r2SCAN predicts that BePdI4 (space group Ibam) has a calculated VBM–CBM gap of 1.33 eV.
HSE06, as a correction to r²SCAN+rVV10 predicts that the (001) surface of Ag2In2TeS3 (space group C2) (remark: from the mean of two faces 0.5 eV apart) has a HSE06 ionization potential of the most stable surface of 6.07 eV and a HSE06 electron affinity of 4.67 eV.
r2SCAN gives CoIr (space group Pmma) a highest magnetic moment on any atom of 2.00 Bohr magnetons, a saturation magnetization of 0.00 T, a magnitude of the spin polarization at the Fermi level of 0.00 % and a ferromagnetic stabilization energy relative to the lowest competing magnetic order of -21 meV per magnetic atom.
r2SCAN gives rhombohedral Ca₄IrO₆ (space group R-3c, rhombohedral) a volume of 12.7 Å^3/atom. Measurements on it find a volume of 12.59 Å³/atom (293 K, diffraction).
r2SCAN predicts that VB (space group Pnma) (no spin) has a bulk modulus of 287 GPa.
r²SCAN+rVV10 predicts that triclinic Rh₂Ge₃Te₃ (space group P1, triclinic) has a magnetic moment per atom of 0.00 μB per atom.
r²SCANh predicts that triclinic Lu₄Ta₁₂O₃₅S (space group P1, triclinic) has a calculated band-gap energy (incl. SOC) of 3.20 eV, a volumetric mass density of 9.02 g/cm3 and an E_compound − E_competing phases of 36 meV atom⁻¹.
PBEsol predicts that a (20-21)-oriented surface of hexagonal Zr₃Os₃BP₂ (space group P-62m, hexagonal) has a vacuum work function of 4.22 eV.
r2SCAN predicts that a (110)-oriented surface of tetragonal CaGd₂O₃ (space group I4/mmm, tetragonal) has a vacuum work function of 3.14 eV.
r2SCAN predicts that orthorhombic ScHfCo₂Si₂ (space group Pmn2₁, orthorhombic) has a bulk modulus of 156 GPa.
r2SCAN gives tetragonal Mg₂GeO₄ (space group P4₁22, tetragonal) a formation energy from the elements of -2.54 eV atom⁻¹.
r2SCAN gives cubic Cs₆W₂O₉ (space group Fm-3m, cubic) a volumetric mass density of 4.75 g/cm3, an E_compound − E_competing phases of 48 meV atom⁻¹ and a cohesive energy of 4.84 eV atom⁻¹.
r2SCAN predicts that hexagonal HgMo₇Si₁₄N₂₈ (space group P-6, hexagonal) has a magnetic moment per atom of 0.00 μB per atom.
r2SCAN gives the (11-22) surface of C40 TaSi2 (space group P6422) a surface energy per unit area of 2.29 J/m2.
HSE06 predicts that Y3NbO7 (space group Imma) has a calculated VBM–CBM gap of 4.20 eV.
HSE06 predicts that monazite-type BiPO₄ has a calculated VBM–CBM gap of 5.33 eV. In experiments on it, the band gap is 3.87 eV (powder, diffuse reflectance).